DFT results

1. SrSnO₃ [R3̄], substitutional In impurity at the Sn site, 1 of 6 replaced: DFT (PBEsol) calculated largest energy gap near the Fermi level 2.632 eV, calculated energy of the lowest unoccupied state relative to the highest occupied state 0.000 eV [measured: undoped SrSnO3 (perovskite, Pnma): optical gap = 4.06 eV]
2. BaPbSSe [R3m], substitutional Ca impurity at the Ba site, 1 of 7 replaced: DFT (PBE) calculated largest energy gap near the Fermi level 1.696 eV, calculated energy of the lowest unoccupied state relative to the highest occupied state 1.696 eV
3. In₃Al₂PAs₄ [Cm], substitutional Sn impurity at the As site (site 1 of 4), 1 of 12 replaced: HSE06 hybrid DFT calculated largest energy gap near the Fermi level 0.944 eV, calculated energy of the lowest unoccupied state relative to the highest occupied state 0.000 eV
4. InAlO₃ [R3m], neutral Al vacancy, supercell of 35 atoms: PBE0+D3(BJ) (remark: doubtful) calculated largest energy gap near the Fermi level 2.279 eV
5. calcite-type CrBO₃: DFT (PBE) calculated largest energy gap near the Fermi level 1.644 eV, calculated energy of the lowest unoccupied state relative to the highest occupied state 1.644 eV
6. Li₄SrSe₂I₂ [P4/mmm], neutral Se vacancy, supercell of 36 atoms: HSE06@PBE calculated largest energy gap near the Fermi level 1.804 eV, calculated energy of the lowest unoccupied state relative to the highest occupied state 1.044 eV
7. Cd₈SSeTe₆ [Pmm2], neutral Te vacancy (site 3 of 3), supercell of 32 atoms: HSE06@PBE calculated largest energy gap near the Fermi level 1.431 eV, calculated energy of the lowest unoccupied state relative to the highest occupied state 1.431 eV
8. CdMgSSe [R3m], neutral S vacancy, supercell of 28 atoms: PBE0@PBE calculated largest energy gap near the Fermi level 2.880 eV, calculated energy of the lowest unoccupied state relative to the highest occupied state 2.880 eV
9. La₅YO₉ [Cm], neutral La vacancy (site 1 of 5), supercell of 45 atoms: PBE0 calculated largest energy gap near the Fermi level 3.883 eV, calculated energy of the lowest unoccupied state relative to the highest occupied state 1.596 eV, cell spin magnetic moment 3 μB, max. atomic spin moment m_s 0.697 μB
10. ScZnInO₄ [R3m], neutral Zn on the In site, supercell of 28 atoms: HSE06 hybrid DFT calculated largest energy gap near the Fermi level 3.302 eV, calculated energy of the lowest unoccupied state relative to the highest occupied state 0.000 eV, cell spin magnetic moment 1 μB, max. atomic spin moment m_s 0.166 μB
11. ScBi2AlO6 [R3], Cd substituting for Bi (site 1 of 2), 25% Cd: HSE06 hybrid DFT calculated largest energy gap near the Fermi level 2.841 eV, calculated energy of the lowest unoccupied state relative to the highest occupied state 0.970 eV, cell spin magnetic moment 1 μB, max. atomic spin moment m_s 0.204 μB
12. ordered Sn₀.₅Si₀.₅O₂ [Cmmm], substitutional Bi impurity at the Sn site, 1 of 4 replaced: PBE+D3 calculated largest energy gap near the Fermi level 0.804 eV, calculated energy of the lowest unoccupied state relative to the highest occupied state 0.000 eV
13. WSSe, neutral W on the S site in a sheet, supercell of 36 atoms: HSE06 hybrid DFT (remark: doubtful) calculated largest energy gap near the Fermi level 1.145 eV
14. ordered W₀.₅Mo₀.₅S₂ [P6̄m2], substitutional Ta impurity at the W site, 1 of 4 replaced: LAK (remark: doubtful) calculated largest energy gap near the Fermi level 0.385 eV [measured: undoped W0.5Mo0.5S2 (alloy, P63/mmc): band gap = 1.4 eV (photoluminescence at ambient conditions)]
15. beta-Sn₃N₄, substitutional C impurity at the N site (site 2 of 2), 1 of 16 replaced: HSEsol calculated largest energy gap near the Fermi level 1.159 eV, calculated energy of the lowest unoccupied state relative to the highest occupied state 1.159 eV, cell spin magnetic moment 1 μB, max. atomic spin moment m_s 0.547 μB [measured: undoped Sn3N4 (Fd-3m): band gap = 1.6 eV (powder, soft X-ray absorption and emission spectroscopy)]
16. cubic perovskite CaSnO₃ [Pm3̄m]: HSE06@PBE calculated largest energy gap near the Fermi level 3.091 eV, calculated energy of the lowest unoccupied state relative to the highest occupied state 3.091 eV [measured: CaSnO3 (Pnma): optical gap = 4.44 eV (at an unstated temperature)]
17. WSTe [P6̄m2], substitutional I impurity at the Te site, 1 of 8 replaced: HSE06 hybrid DFT calculated largest energy gap near the Fermi level 0.658 eV, calculated energy of the lowest unoccupied state relative to the highest occupied state 0.000 eV, cell spin magnetic moment 1 μB, max. atomic spin moment m_s 0.154 μB
18. GaAlN2 [Cm]: HSE06@PBE calculated largest energy gap near the Fermi level 4.294 eV, calculated energy of the lowest unoccupied state relative to the highest occupied state 4.294 eV
19. GaAl₂Sb₃ [Cm]: WC calculated largest energy gap near the Fermi level 0.654 eV, calculated energy of the lowest unoccupied state relative to the highest occupied state 0.654 eV
20. In3GaAl2N6 [P3m1]: HSE06@PBE calculated largest energy gap near the Fermi level 1.512 eV, calculated energy of the lowest unoccupied state relative to the highest occupied state 1.512 eV
21. beta-Ge3N4 [P63/m], neutral Ge interstitial, 28-atom cell: HSE06 hybrid DFT (remark: doubtful: the moment doesn't fit the electron count, so bands are partly filled on this k-mesh) calculated largest energy gap near the Fermi level 2.069 eV, calculated energy of the lowest unoccupied state relative to the highest occupied state 0.000 eV, cell spin magnetic moment 1 μB, max. atomic spin moment m_s 0.372 μB
22. ordered Ga₀.₈Al₀.₂P [Imm2]: HSE06 hybrid DFT calculated largest energy gap near the Fermi level 2.358 eV, calculated energy of the lowest unoccupied state relative to the highest occupied state 2.358 eV
23. B1 RbF: DFT (PBE) calculated largest energy gap near the Fermi level 5.778 eV, calculated energy of the lowest unoccupied state relative to the highest occupied state 5.778 eV [measured: band gap = 10.4 eV]
24. cubic SrF₂ [Fm3̄m], neutral interstitial F, supercell of 24 atoms: optB86b-vdW calculated largest energy gap near the Fermi level 6.837 eV, calculated energy of the lowest unoccupied state relative to the highest occupied state 0.000 eV
25. ordered AlSe₀.₇₅S₀.₂₅ [R3m]: HSE06 hybrid DFT calculated largest energy gap near the Fermi level 1.898 eV, calculated energy of the lowest unoccupied state relative to the highest occupied state 1.898 eV
26. InGa₂AlAs₄ [P4̄m2], neutral In vacancy, supercell of 64 atoms: DFT (PBEsol) calculated largest energy gap near the Fermi level 0.379 eV, calculated energy of the lowest unoccupied state relative to the highest occupied state 0.000 eV
27. In₂AlGaS₆ [R3], neutral Ga on the In site (site 2 of 2), supercell of 30 atoms: DFT (PBE) calculated largest energy gap near the Fermi level 0.582 eV, calculated energy of the lowest unoccupied state relative to the highest occupied state 0.582 eV
28. BaPbTi₂O₆ [I4mm], substitutional F impurity at the O site (next to 2 Ti), 1 of 24 replaced: DFT (PBEsol) calculated largest energy gap near the Fermi level 1.988 eV, calculated energy of the lowest unoccupied state relative to the highest occupied state 0.000 eV
29. cubic BaZrO3 [Pm-3m], Fe substituting for Zr, 25% Fe: DFT (PBE) calculated largest energy gap near the Fermi level 0.890 eV, calculated energy of the lowest unoccupied state relative to the highest occupied state 0.000 eV [measured: undoped BaZrO3 (cubic perovskite, Pm-3m): band gap = 5.3 eV]
30. GaAlO₃ [Cm]: DFT-LDA calculated largest energy gap near the Fermi level 3.156 eV, calculated energy of the lowest unoccupied state relative to the highest occupied state 3.156 eV [measured: GaAlO3 (alloy, R-3c): band gap = 6.45 eV (film, XPS energy-loss onset)]
31. Au₂SnS₃ [Cc]: HSE06 hybrid DFT calculated largest energy gap near the Fermi level 2.175 eV, calculated energy of the lowest unoccupied state relative to the highest occupied state 2.175 eV
32. ZrSeF₂ [P4/mmm]: HSE06@PBE calculated largest energy gap near the Fermi level 1.776 eV, calculated energy of the lowest unoccupied state relative to the highest occupied state 1.776 eV